DFT results

[revPBE+D3] Au1 La1 (Pnma, No. 62): ΔE_f = -0.72 eV per atom
[DFT (LDA)] Cd1 Ge2 Na2 Se6 (Cc, No. 9): ΔE_f = -0.56 eV per atom
[DFT (r2SCAN)] 8H hexagonal perovskite LiBa4Ta3O12: ΔE_f = -3.25 eV per atom
[vdW-DF-cx] Zn2Mo3O8 (P63mc): ΔE_f = -1.91 eV per atom
[DFT-PBE] Ba1 La2 O5 Zn1 (I4/mcm, No. 140): ΔE_f = -2.79 eV per atom
[r2SCANh] chalcostibite copper antimony disulfide: ΔE_f = -0.34 eV per atom; vs experiment: formation enthalpy -126.9 kJ/mol (powder, 298 K, EMF with a Cu+ solid electrolyte)
[DFT-PBEsol] TlPbI3 (Cmcm): ΔE_f = -0.60 eV per atom
[r2SCAN, corrected for spin-orbit coupling] O29 W10 (P2/m, No. 10): ΔE_f = -2.30 eV per atom; vs experiment: formation enthalpy -16200 kJ/mol for W20O58, or -2.15 eV/atom (monoclinic)
[PET-MAD (a learned potential that was trained on r2SCAN), at its own relaxed structure and not DFT's] C15 LaPt2 (Fd-3m): ΔE_f = -1.13 eV per atom
[optB86b-vdW] trichromium silicide (Pm-3n, No. 223): ΔE_f = -0.34 eV per atom; vs experiment: formation enthalpy -30 kcal/mol (298 K)
[DFT (r2SCAN)] In4 P6 S18 (P21/c, No. 14): ΔE_f = -0.48 eV per atom
[vdW-DF-cx] Pb2 Pd1 (I4/mcm, No. 140): ΔE_f = -0.20 eV per atom
[HSEsol] Br9 Rb3 Sb2 (P-3m1, No. 164): ΔE_f = -1.22 eV per atom
[revTPSS] Ag1 Cs2 S4 V1 (Fddd, No. 70): ΔE_f = -1.00 eV per atom
[PBE0] Li2 O6 Te1 W1 (P21/c, No. 14): ΔE_f = -1.88 eV per atom
[r2SCAN, corrected for spin-orbit coupling] Br1 In1 Sb2 Se4 (C2/m, No. 12): ΔE_f = -0.50 eV per atom